Calculated properties

At the DFT-r2SCAN level, the copper zinc chromium fluoride CuZnCrF6 [#163] shows a maximum site-projected spin moment of 2.950 μ_B.
According to DFT-PBE, zinc silicon nitride [#160] has a m_h* (harmonic average over directions) of 0.590 m_0.
According to DFT-PBEsol, CuInGeSe4 [#82] (+1% biaxial strain in the (001) plane) (remark: doubtful) has an average in-plane normal stress (+ tensile, − compressive) of 0.478 GPa.
At the SCAN level, B20 RuGe [P213] shows a computed direct band gap of 0.337 eV. Experimentally, it has a band gap of 0.15 eV (B20 cubic, ceramic, electrical resistivity).
At the DFT-r2SCAN level, the calcium magnesium germanide CaMgGe [#216] (-2% biaxial strain in the (111) plane) shows a volume per atom of 25.2 Å3/atom.
At the vdW-DF level, MnFeCo3Ni3 intermetallic [#25] (on the lattice of MnFePd3Ni3) shows a net magnetic moment μ of 1.63 μB per atom.
At the DFT-r2SCAN level, D022-TiGa3 shows a volume per atom of 15.5 Å3/atom. In the lab, it shows a volume of 15.67 Å³/atom (diffraction).
According to DFT-r2SCAN, MgPbSe2 [R3m] has a computed direct band gap of 1.869 eV.